Computed values

We ran SevenNet-0+D3(BJ) (machine-learned potential) on Au2Al2Se3Te (C2) (remark: doubtful: it relaxed to a cell whose proportions differ from the given one's by over 8%) and found that its formation energy is -0.4 eV/atom. When ZnIn4P4Se (R3m) is calculated with DFT (PBEsol), the elastic-constant Debye temperature TD is 287.3 K. We ran DFT (r2SCAN) on yttrium cobalt nickel boride (YCo2NiB) (P4/mmm) (lattice fixed to that of YRh2NiB) and found that its average nearest-neighbor distance ⟨dNN⟩ is 2.207 angstrom and its average Co-site bond length (2 nearest neighbors) is 2.090 angstrom. We ran HSE12s on the Mg-Hf-Pt-Zn compound MgHfPtZn (F-43m) ((001) in-plane biaxial strain of +1.5%) and found that its volume is 17 Å³ per atom. We ran DFT (r2SCAN) on Cu2AgB (R3m) and found that its D(E) averaged from about 0.2 eV below to about 0.2 eV above EF is 0.322 states/eV per atom, its directionally averaged bare plasma frequency is 6.560 eV, its Drude ħω_p (ab-plane component) is 6.529 eV, its free-carrier plasma energy in the c direction is 6.622 eV, its directionally averaged resistivity–mean free path product is 10.35 10⁻¹⁶ Ω m² and its resistivity–mean free path product in the basal plane is 9.559 10⁻¹⁶ Ω m². We ran DFT (PBEsol) on the Zr-Cd-Ga compound ZrCdGa2 (P4/mmm) (remark: without LO-TO splitting) and found that its maximum zone-center phonon frequency (no LO-TO splitting) is 216 1/cm. We ran DFT (r2SCAN) on the Ru-Ga-Al compound Ru2GaAl (P4/mmm) and found that its formation energy is -0.5 eV/atom. When the Ti-Nb-Mo-Zn compound TiNbMoZn (P4mm) is calculated with DFT (PBEsol), the volume is 16 Å³ per atom. We ran DFT (PBEsol) on SrK2SiS3Se (P1) and found that its volume is 26 Å³ per atom. As measured, unstrained Mg2PN3 (Cmc21) has a band gap of 5.0 eV (powder, diffuse reflectance). When Mg2PN3 (Cmc21) ((100) in-plane biaxial strain of -1%) is calculated with hybrid DFT (HSE06), the calculated bandgap is 5.2 eV. We ran HSE12 on barium strontium manganese oxide (Ba2SrMn2O8) (R-3m) and found that its largest local magnetic moment (spin contribution) is 1.664 Bohr magnetons. When ZnTe (P63mc) is measured, the band gap is 2.3 eV (nanostructure, micro-photoluminescence of single nanowires at room temperature). When wurtzite ZnTe (P63mc) ((10-10)-plane biaxial strain: +2.4%, cell clamped out of plane) is calculated with DD-r²SCANH, the calculated lowest direct bandgap is 2.226 eV. We ran r²SCAN+D3(BJ) on the Nb-Pd compound Nb5Pd (Cmmm) ((010) in-plane biaxial strain of +1%) and found that its D(E) averaged from about 0.2 eV below to about 0.2 eV above EF is 0.813 states/eV per atom, its E(ε) − E(0) is 2.765 meV/atom and its direction-averaged in-plane stress σip (positive for tension) is 2.610 GPa. When B2 RuAl (Pm-3m) (ε_[001] = -2.4%, uniaxial) is calculated with DFT (LDA), the D(E) averaged from about 0.2 eV below to about 0.2 eV above EF is 0.759 states/eV per atom and the avg. Fermi velocity vF is 5.787 10⁵ m/s. We ran hybrid DFT (HSE06) on gold bismuth sulfide (AuBiS2) (R-3m) ((0001) in-plane biaxial strain of +0.75%) and found that its softest optical mode frequency at q = 0 (negative if unstable) is 35.75 1/cm. We ran DFT (PBEsol) on MnCu8 (I4/mmm) (on the lattice of MnPt8) and found that its softest optical mode frequency at q = 0 (negative if unstable) is 81.16 1/cm. When NaLiTeO4 (I-4) (ε_[110] = +1.6%, uniaxial) is calculated with PET-OMAD-S (machine-learned potential), the E(ε) − E(0) is 0.468 meV/atom and the σ_uniaxial (tensile > 0) is 0.522 GPa. We ran B3PW91 on barium palladium oxide (BaPdO3) (P63mc) (ε_[11-20] = -1.2%, uniaxial) and found that its calculated lowest direct bandgap is 3.766 eV. We ran r²SCAN+SOC on the Ir-Cu compound IrCu3 (Pmmm) (lattice fixed to that of IrRh3) and found that its D(E) averaged from about 0.2 eV below to about 0.2 eV above EF is 0.805 states/eV per atom and its avg. Fermi velocity vF is 3.227 10⁵ m/s. We ran DFT (r2SCAN) on Ag2In2SeS3 (C2) and found that its volume is 25 Å³ per atom. Experiment gives SrAgBi (P63/mmc) a volume of 29.10 Å³/atom (diffraction). We ran DFT (PBEsol) on the Sr-Ag-Bi compound SrAgBi (I41md) and found that its volume is 30 Å³ per atom. When TmSc2O4I (P4/mmm) is calculated with SevenNet-l3i5 (machine-learned potential), the softest optical mode frequency at q = 0 (negative if unstable) is -35.45 1/cm. When the Nb-Pt compound NbPt2 (Immm) is calculated with WC, the formation energy is -0.7 eV/atom. We ran DFT (r2SCAN) on the Fe-Pt-Pd compound Fe2PtPd (P4/mmm) ((001)-plane biaxial strain: +2.4%, cell clamped out of plane) and found that its D(E) averaged from about 0.2 eV below to about 0.2 eV above EF is 0.674 states/eV per atom, its avg. Fermi velocity vF is 4.271 10⁵ m/s, its DOS spin polarization near EF is -64.78 %, its largest local magnetic moment (spin contribution) is 3.347 Bohr magnetons, its E(ε) − E(0) is 20.70 meV/atom and its direction-averaged in-plane stress σip (positive for tension) is 9.358 GPa. We ran hybrid DFT (HSE06) on KNa2Au3SbP (R3m) and found that its volume is 25 Å³ per atom. When niobium palladium sulfide (NbPdS2) (R-3m) is calculated with hybrid DFT (HSE06), the D(E) averaged from about 0.2 eV below to about 0.2 eV above EF is 0.229 states/eV per atom and the avg. Fermi velocity vF is 5.643 10⁵ m/s. We ran DFT (PBEsol) on europium palladium platinum germanide (Eu2PdPtGe6) (Amm2) and found that its magnetic moment is 1.3 μB/atom. When the V-Nb-W compound VNb2W3 (P4/mmm) is calculated with DFT (PBEsol) (remark: without LO-TO splitting), the maximum zone-center phonon frequency (no LO-TO splitting) is 305 1/cm. We ran DFT (r2SCAN) on barium silver phosphide (BaAg2P2) (I4/mmm) (lattice fixed to that of BaCu2P2) and found that its average nearest-neighbor distance ⟨dNN⟩ is 2.677 angstrom and its average Ag-site bond length (4 nearest neighbors) is 2.557 angstrom. We ran r²SCAN+D3(BJ) on magnesium gold oxide (MgAu2O4) (I41/a) and found that its me* is 3.84 m_0. When lithium barium calcium phosphide (Li2BaCaP2) (P-3m1) is calculated with DFT (r2SCAN), the me* is 0.49 m_0. We ran DFT (r2SCAN) on the Ti-Al compound Ti2Al (I4/mmm) and found that its volume is 17 Å³ per atom.